Ba2H3NO6 (P-62m): theory against experiment

Lattice constant c: calculated: PBEsol 3.758 Å; PBE 3.831 Å; r2SCAN 3.801 Å | measured: 3.803 Å (150 K, diffraction)
Volume: calculated: WC 12.75 Å³/atom; HSE06 13.4 Å³/atom; r2SCAN 13.24 Å³/atom; PBEsol 12.88 Å³/atom; rev-vdW-DF2 13.18 Å³/atom; PBE+D3(BJ) 13.4 Å³/atom; SevenNet-0 (machine-learned potential) 13.79 Å³/atom; PET-MAD-S 1.6 (machine-learned potential) 13.2 Å³/atom; PBE+D3 13.3 Å³/atom; PBE 13.71 Å³/atom; rSCAN 13.28 Å³/atom; PBE+D4 13.68 Å³/atom; MACE-MPA-0 (machine-learned potential) 13.82 Å³/atom; r2SCAN+rVV10 12.96 Å³/atom | measured: 13.09 Å³/atom (150 K, diffraction)
Lattice constant a: calculated: PBE 7.028 Å; PBEsol 6.891 Å; r2SCAN 6.933 Å | measured: 6.907 Å (single crystal, single-crystal X-ray diffraction)